Formula	Symmetry	Case	Theory	Remark	Result	experimental value
Al₃GaIn₂P₆	P31m	-	DFT-PBE	-	average volume per atom 22.6 Å³/atom	-
CSTiW	P-6m2	neutral sulfur vacancy (next to 6 W), 32 atoms per supercell	DFT-PBEsol	-	electronic DOS in a window of about ±0.4 eV centered on the Fermi energy 0.391 states/eV per atom	-
ordered SnS₀.₅Se₁.₅	C2/m	2D sheet, 2-layer-thick film	PBE+D3(BJ)	-	average nearest-neighbor distance 2.656 angstrom; thickness between the outermost atoms 9.347 angstrom; average interlayer spacing 5.987 angstrom	-
(11-20)-oriented IrRu surface	R-3m	t_film = 8.1 Å	DFT-r2SCAN	-	surface formation energy 3.17 J/m²	-
Al₄SSeTe₂	-	2D sheet	DFT-PBEsol	-	harmonic mean of the directional hole effective masses 0.212 m₀	-
Co₆TaW	P-6m2	neutral interstitial nitrogen, 24 atoms per supercell	DFT-r2SCAN	-	electronic DOS in a window of about ±0.4 eV centered on the Fermi energy 0.615 states/eV per atom; near-EF spin polarization -10.29 %; total magnetic moment per cell 9.233 μ_B; maximum atom-resolved spin moment 0.815 μ_B	-
N₆NbTa₅	P-62m	carbon atom occupying a nitrogen lattice site (next to 1 Nb and 4 Ta), doped with 16.7% carbon	vdW-DF2	-	electronic DOS in a window of about ±0.4 eV centered on the Fermi energy 0.127 states/eV per atom	-
CrSi₄W	C2/m	manganese atom occupying a chromium lattice site, substituted fraction x = 1/6	DFT-PBEsol	-	a-axis lattice constant 8.267 angstrom; lattice constant b 3.144 angstrom; c 6.246 angstrom; average distance from the dopant site to its 10 nearest neighbors 2.529 angstrom; atomic volume change ΔΩ/Ω0 -0.175 %	-
(110)-oriented ordered AlP₀.₅As₀.₅ surface	Pmn2₁	t_film = 3.4 Å	DFT-r2SCAN	-	ionization energy 5.98 eV	-
Hf₂Se₈TaZr	C2/m	2D sheet, 2-layer-thick film	rev-vdW-DF2	-	workfunction 5.23 eV	-
WZ AlAs	-	-	DFT-PBE	-	calculated Eg^dir 1.909 eV	AlAs (zincblende, F-43m): smallest direct gap 3.14 eV (300 K, transmission)
TiSe	P63/mmc	(10-10) surface, 8.7 Å film	DFT-PBEsol	-	electronic DOS in a window of about ±0.2 eV centered on the Fermi energy 1.185 states/eV per atom	-
(010)-oriented TaTiW₂ surface	Cmm2	t_film = 9.2 Å	EAM (force field)	-	surface formation energy 2.08 J/m²	-
antiferrodistortive O₃SrTi	-	-	DFT (LDA)	-	a-axis lattice constant 5.426 angstrom; c 7.737 angstrom; theoretical density 5.349 g/cc; average nearest-neighbor distance 2.061 angstrom; shortest interatomic contact 1.930 angstrom	a = 5.507, c = 7.796 Å (50 K); O3SrTi (tausonite, cubic perovskite, Pm-3m): density 5.12 g/cm³
MnZn	Pm-3m	neutral manganese on the zinc site, Mn-rich case, periodic cell with 32 atoms	DFT-r2SCAN	doubtful: it includes the strain energy of another functional's geometry	defect formation energy 0.36 eV	-
(0001)-oriented alpha-quartz O₂Si surface	P3₂21	t_film = 5.5 Å	DFT-HSE06	-	calculated VBM–CBM gap 5.24 eV	bulk O2Si (hexagonal, P3121): band gap 8.9 eV (direct)
(111)-oriented α-Sn surface	Fd-3m	3.8-Å-thick slab passivated with hydrogen	DFT-PBEsol	-	ionization energy 4.92 eV	-
AlGa₁₀InSe₂Te₁₀	-	2D sheet	DFT-r2SCAN	doubtful: it includes the strain energy of another functional's geometry	enthalpy of mixing from the two-dimensional end members InGa₅Te₅Se and AlGa₅Te₅Se of the same structure type 0.282 meV atom⁻¹	-
BeO₄Te	I-4	gold atom occupying a beryllium lattice site, substituted fraction x = 1/5	mBJ	-	total magnetic moment per cell 1 μ_B; maximum atom-resolved spin moment 0.579 μ_B	-
C₃HfNbTa	P3m1	zirconium atom occupying a tantalum lattice site, substituted fraction x = 1/4	DFT-r2SCAN	-	electronic DOS in a window of about ±0.4 eV centered on the Fermi energy 0.261 states/eV per atom	-
Ni3TeO6	R3	V substituting for Te, 1 in 4	DFT-PBEsol	-	total magnetic moment per cell 6.999 μ_B; maximum atom-resolved spin moment 1.449 μ_B	-
Al3P2As	P3m1	(11-20) surface, 5.9 Å film	DFT (LDA)	doubtful: it includes the strain energy of another functional's geometry	surface formation energy 1.06 J/m²	-
Cu4Al3	R-3m	(11-20) surface, 5.4 Å film	DFT-PBEsol	-	average nearest-neighbor distance 2.473 angstrom; z_max − z_min of the slab's atomic positions 4.320 angstrom; shortest interatomic contact 2.393 angstrom	-
GePdRuSi	P2₁	-	PET-MAD-S 1.6 (machine-learned potential)	-	average volume per atom 13.9 Å³/atom	-
(11-20)-oriented S₂SeZn₃ surface	P3m1	t_film = 5.8 Å	PET-OMat-S (machine-learned potential)	-	surface formation energy 0.39 J/m²	-
BaCd₂Sb₂	P-3m1	neutral cadmium vacancy, 30 atoms per supercell	DFT-PBE	-	electronic DOS in a window of about ±0.4 eV centered on the Fermi energy 0.283 states/eV per atom	-
Na2PtAs2	Cmcm	-	DFT-r2SCAN	-	electronic DOS in a window of about ±0.4 eV centered on the Fermi energy 0.205 states/eV per atom	-
(010)-oriented marcasite CrSb₂ surface	-	t_film = 10.1 Å	DFT-PBEsol	-	average nearest-neighbor distance 2.695 angstrom; z_max − z_min of the slab's atomic positions 9.189 angstrom; shortest interatomic contact 2.651 angstrom	-
AgTh₂	I4/mcm	-	DFT-r2SCAN	-	average volume per atom 28.0 Å³/atom	volume 28.06 Å³/atom (diffraction)
(001)-oriented In surface	I-43d	t_film = 5.6 Å	DFT-r2SCAN	-	electronic DOS in a window of about ±0.2 eV centered on the Fermi energy 0.414 states/eV per atom	-
Nb2GaC	P63/mmc	(10-10) surface, 10.7 Å film	DFT (LDA)	-	calculated VBM–CBM gap 0.00 eV	-
Cl₉Cs₃PbSr₂	P-3m1	-	DFT-r2SCAN	doubtful	harmonic mean of the directional hole effective masses 2.222 m₀	-